Within DFT-PBE, BiAl3O6 (R3) (on the lattice of InAl3O6) is found to have a calculated minimum direct energy gap of 2.907 eV.
Within DFT-PBE, Ni2Ge (P63/mmc) (at 20 GPa) is found to have an average DOS within approximately ±0.2 eV of the Fermi level of 0.559 states/eV per atom.
tetragonal MoVN2 (P4/mmm) (fixed HfMoN2 cell) was studied in WC, where its average DOS within approximately ±0.2 eV of the Fermi level equals 0.952 states/eV per atom, its mean Fermi speed equals 3.108 10⁵ m/s, its degree of spin polarisation around EF equals 18.79 % and its maximum local spin moment equals 1.139 μ_B.
Within DFT-PBE, trigonal Al2NP (P3m1) (+2.4% [1-100] uniaxial strain, lateral dimensions fixed) is found to have a strain energy Es of 4.808 meV per atom and a uniaxial stress (+ tensile, − compressive) of 4.227 GPa.
A 2D sheet of ZnCdBr4 was studied in DFT-PBE, where its electron affinity equals 3.54 eV.
Within EAM (force field), FePdNi (Imm2) is found to have a volume of 12.6 Å³ per atom.
La2FeSiO6 (P-1) was studied in DFT (r2SCAN) (remark: not the ground state), where its net spin moment equals 0.40 μB/atom.
Within rSCAN, orthorhombic PtSi (Pnma) is found to have an average DOS within approximately ±0.2 eV of the Fermi level of 0.231 states/eV per atom.
Within DFT (LDA), B1 indium(III) phosphide (fixed InAs cell) is found to have an average DOS within approximately ±0.2 eV of the Fermi level of 0.619 states/eV per atom and a mean Fermi speed of 7.108 10⁵ m/s.
Within PBE+D3(BJ), Sn3CuO4 (P4mm) (-2.4% biaxial strain in the (100) plane) is found to have a volume of 16.2 Å³ per atom.
tetragonal SnPbLi2 (P4/mmm) (uniaxially strained by +3% along [110]) was studied in vdW-DF-cx (remark: doubtful: the k-mesh, or the interpolation on it, may be too coarse), where its average DOS within approximately ±0.2 eV of the Fermi level equals 0.378 states/eV per atom and its mean Fermi speed equals 10.21 10⁵ m/s.
Within SevenNet-l3i5 (machine-learned potential), cubic diplatinum silicide (Fm-3m) is found to have a volume of 15.8 Å³ per atom. Experiment gives Pt2Si (I4/mmm) a volume of 15.49 Å³/atom (diffraction).
SmNiFeSn2 (I-4m2) was studied in DFT-PBEsol, where its average DOS within approximately ±0.2 eV of the Fermi level equals 2.592 states/eV per atom, its degree of spin polarisation around EF equals 60.91 % and its maximum local spin moment equals 5.436 μ_B.
Within MACE-MPA-0 (machine-learned potential), ZrV3N4 (Pm-3m) is found to have a bulk modulus of 237 GPa.
Within DFT-PBEsol, tetragonal Sc2HgNaTe4 (P4/mmm) is found to have a volume of 26.6 Å³ per atom.
Within DFT-PBEsol, VSn2 (Fddd) is found to have an average DOS within approximately ±0.4 eV of the Fermi level of 0.692 states/eV per atom.